Computed values

* monoclinic Co5Pt intermetallic [C2/m]: r2SCAN net magnetic moment μ 1.66 Bohr magnetons per atom
* hexagonal Th3Ru2Al4 intermetallic [P-6]: r2SCAN V/N 21.1 Å³ per atom
* beta-Sn [I41/amd]: r2SCAN+rVV10 crystallographic density Dx 7.27 g/cm³, cohesive energy of the solid 3.39 eV atom⁻¹, electronic DOS g(EF) 0.429 per eV per atom; vs experiment: density 7.29 g/cm³ (white tin, 288 K), cohesive energy 3.12 eV per atom (heats of formation)
* hexagonal Li4MgGa intermetallic [P6/mmm]: r2SCAN theoretical E_gap 0.00 eV
* cubic ordered In0.75Al0.25P [P-43m]: HSE06 theoretical minimum vertical gap between the valence and conduction bands 2.02 eV, crystallographic density Dx 4.24 g/cm³, energy above the convex hull of competing phases 11 meV atom⁻¹; vs experiment: In0.75Al0.25P (alloy, P63mc): band gap 2.05 eV (nanostructure, 300 K, cathodoluminescence)
* NbNi5Cu2 [I4/mmm]: r2SCAN formation energy from the elements -0.11 eV atom⁻¹
* CaCu2S2 [P-3m1]: optB86b-vdW formation energy from the elements -1.02 eV atom⁻¹
* Li2Tl2GeTe4 [Ibam], (011) surface: r2SCAN γ_surf 0.18 J/m²